Formula & Space group & System & Theory & Remark & Result & measured \\
\hline
Cu2TaNbO6 & R32 & - & DFT-LDA & doubtful & directionally averaged hole effective mass (harmonic mean) 2.827 m_e & - \\
FeSi-type osmium monosilicide & P2_13 & - & PW91 & - & calculated min. direct gap 0.570 eV & band gap 0.34 eV (direct) \\
LaY3O6 & P3m1 & - & MACE-MPA-0 (machine-learned potential) & - & V/N 14.5 Å3/atom & - \\
Ca2Cr2O5 & Pbam & (001) biaxial strain, ε = +2% & DFT (PBEsol) & not the ground state & maximum atom-resolved spin moment 2.187 μB; E(ε) − E(0) 4.833 meV atom⁻¹; direction-averaged in-plane stress σ_ip (positive for tension) 3.311 GPa & - \\
IrO2 & P42/mnm & -0.75% biaxial strain in the (001) plane & MACE-MPA-0 (machine-learned potential) & - & V/N 11.0 Å3/atom & unstrained IrO2 (P42/mnm): volume 10.68 Å³/atom (diffraction) \\
HfZrTi2O8 & C222 & (100) biaxial strain, ε = +2% & GLLB-SC & doubtful & directionally averaged hole effective mass (harmonic mean) 4.272 m_e & - \\
AgAlS2 (silver aluminum sulfide) & R3m & - & PBE+D3(BJ) & - & V/N 18.3 Å3/atom & AgAlS2 (P3m1): volume 18.14 Å³/atom (diffraction) \\
Al10P8SbAs & Pm & at the lattice parameters of Ga10P8SbAs & PBE+D3 & doubtful & conduction-band effective mass 0.32 m_e & - \\
Ba2HfTiSe6 & P-3m1 & +3% uniaxial strain along [0001] & DFT (PBEsol) & - & avg. transverse strain ε_T -0.388 % & - \\
Ti2CrMoAl12 & P4/mmm & - & DFT (PBEsol) & - & density of states within about 0.4 eV of the Fermi energy 0.418 states/eV per atom; spin polarization P close to the Fermi level 3.84 %; maximum atom-resolved spin moment 1.772 μB & - \\
Na2CaH2Cl2 & P4/mmm & - & PBE+D3(BJ) & - & V/N 22.3 Å3/atom & - \\
Cs2PbSnI6 & P4/mmm & - & DFT (PBE) & - & calculated band-gap energy 0.87 eV & Cs2PbSnI6 (alloy, Pnma): band gap 1.35 eV (film, optical absorption onset) \\
Si2GeSn & P-4m2 & (110) biaxial strain, ε = +0.5% & GFN1-xTB (tight binding) & - & V/N 25.1 Å3/atom & - \\
VNbCN & P-6m2 & - & WC & - & V/N 11.6 Å3/atom & - \\
SnGeSe2 & Pmn2_1 & - & rVV10 & - & mass density 5.384 g/cm³; nearest-neighbor distance averaged over all atoms 2.716 Å; unit cell dimension a 4.090 Å; b lattice parameter 11.54 Å; cell length c 4.565 Å; mean distance between the selenium site and the 3 closest atoms 2.735 Å & - \\
Ti4C3N & Pm-3m & - & r2SCAN meta-GGA & - & density of states within about 0.2 eV of the Fermi energy 0.202 states/eV per atom; G_H 209.2 GPa; E_VRH 500.2 GPa; single-crystal elastic constant C11 554.9 GPa; single-crystal elastic constant C12 133.3 GPa; single-crystal elastic constant C44 208.2 GPa & - \\
Sc2Zn2CP2 & P-6m2 & (0001) biaxial strain, ε = -3.6% & r2SCAN meta-GGA & - & DOS(E_F) 0.150 states/eV per atom & - \\
Sr2GaNbN4 & P4mm & - & DFT (PBE) & doubtful & conduction-band effective mass 0.34 m_e & - \\
InTe & Fm-3m & at 0.5 GPa & PET-OMat-S (machine-learned potential) & without LO-TO splitting & highest Γ-point phonon frequency 70 cm⁻¹ & - \\
Y6ScAlN8 & C2/m & - & DFT (PBEsol) & - & enthalpy of formation -1.74 eV per atom & - \\
SnSi5Ge5C & Pm & -1% uniaxial strain along [100] & GFN1-xTB (tight binding) & - & V/N 21.1 Å3/atom & - \\
NiBr2 (nickel bromide) & R-3m & - & vdW-DF-C09 & - & net magnetization 0.67 μ_B/atom & - \\
HoLaMn2Co8 & Immm & - & DFT (PBE) & - & enthalpy of formation -0.04 eV per atom & - \\
Na4Pd3AuPb4 & C222 & - & DFT (PBE) & doubtful: it includes the strain energy of another functional's geometry & enthalpy of formation -0.27 eV per atom & - \\
cubic silver oxide & Pn-3m & - & DFT (PBE) & - & lowest optical-branch frequency at the BZ center (negative for an imaginary mode) 43.51 cm⁻¹ & - \\
AgCuCl2 & P-4m2 & - & PBE+D3(BJ) & - & V/N 19.5 Å3/atom & - \\
CaCl2 (calcium chloride) & Fm-3m & (001) biaxial strain, ε = +1% & AM05 & - & E(ε) − E(0) 1.249 meV atom⁻¹; direction-averaged in-plane stress σ_ip (positive for tension) 0.949 GPa & - \\
Ag3Cu2NiSn2 & Pmm2 & (010) biaxial strain, ε = -1% & DFT (PBEsol) & - & density of states within about 0.2 eV of the Fermi energy 0.343 states/eV per atom; direction-averaged in-plane stress σ_ip (positive for tension) -1.694 GPa & - \\
YGaO3 & C2/m & - & DFT (PBEsol) & without LO-TO splitting & highest Γ-point phonon frequency 699 cm⁻¹ & - \\
Nb5TiC3B3 & P3m1 & at 7.5 GPa & r2SCAN meta-GGA & - & unit cell dimension a 3.241 Å; cell length c 14.82 Å; mass density 7.155 g/cm³; nearest-neighbor distance averaged over all atoms 2.196 Å; mean distance between the titanium site and the 6 closest atoms 2.135 Å & - \\
SnZnO2 & P4mm & - & optB88-vdW & - & enthalpy of formation -1.42 eV per atom & - \\
Mg2TiSiO6 & R3 & +1.6% biaxial strain parallel to (10-10), zero out-of-plane strain & r2SCAN meta-GGA & - & conduction-band effective mass 2.32 m_e & - \\